First-principles data

O6RuSnSr2 [I4/m, no. 87] / MACE-MPA-0 (machine-learned potential) / lowest optical phonon at the zone centre (negative if imaginary) -70.90 cm⁻¹
MnNi2 [P-3m1, no. 164] / r2SCAN / lowest optical phonon at the zone centre (negative if imaginary) 121.4 cm⁻¹
wurtzite Si0.5Ge0.5, under uniaxial strain of +1.2% in the [11-20] direction / LDA / lowest optical phonon at the zone centre (negative if imaginary) 71.43 cm⁻¹
L12 NbZn3 [Pm-3m] / MACE-MPA-0 (machine-learned potential) / lowest optical phonon at the zone centre (negative if imaginary) 147.6 cm⁻¹
BGaP2 [R3m, no. 160], biaxial ε∥ = +1%, (0001) plane / PET-OMAD-S (machine-learned potential) / lowest optical phonon at the zone centre (negative if imaginary) 115.6 cm⁻¹
ordered Mg0.75Zn0.25O [Cmmm, no. 65], under uniaxial strain of -1.6% in the [010] direction / PET-OMat-S (machine-learned potential) / lowest optical phonon at the zone centre (negative if imaginary) 138.6 cm⁻¹
Bi2Te3, free-standing 2D crystal, isotropic in-plane strain of -1% / PBEsol / lowest optical phonon at the zone centre (negative if imaginary) 38.62 cm⁻¹
ordered HgS0.5Se0.5 [R-3m, no. 166] / PET-OMat-S (machine-learned potential) / lowest optical phonon at the zone centre (negative if imaginary) -116.4 cm⁻¹
ordered InTe0.5Se0.5, free-standing 2D crystal, isotropic in-plane strain of +2.25% / r2SCAN / lowest optical phonon at the zone centre (negative if imaginary) 35.23 cm⁻¹
Bi3Sb [R3m, no. 160], under biaxial strain of +1.5% in the (0001) plane, other dimensions fixed / PBEsol / lowest optical phonon at the zone centre (negative if imaginary) 44.53 cm⁻¹
spinel MoNa2O4, under uniaxial strain of +1% in the [001] direction / PBEsol / lowest optical phonon at the zone centre (negative if imaginary) 109.2 cm⁻¹ / mean electronic relative permittivity 2.933 / long-wavelength refractive index (mean over directions) 1.713 / birefringence (extraordinary less ordinary index) 0.005 [lab value: unstrained MoNa2O4 (Fd-3m): refractive index 1.714]
Si7C6Ge [Imm2] / PET-OMat-S (machine-learned potential) / lowest optical phonon at the zone centre (negative if imaginary) 116.9 cm⁻¹
2H-S2Sn [P-3m1, no. 164], -3.6% axial strain along [1-100] at fixed cross-section / PBE+D3(BJ) / lowest optical phonon at the zone centre (negative if imaginary) 200.7 cm⁻¹ / mean electronic relative permittivity 8.223 [lab value: unstrained S2Sn (P-3m1): electronic permittivity 5.7 (along c)]
GaO3Sc [R3c, no. 161] / PBEsol / lowest optical phonon at the zone centre (negative if imaginary) 169.3 cm⁻¹
NbS2, free-standing 2D crystal / PBEsol / lowest optical phonon at the zone centre (negative if imaginary) 216.3 cm⁻¹
Al4P3As [R3m] / PBE+D3(BJ) / lowest optical phonon at the zone centre (negative if imaginary) 69.48 cm⁻¹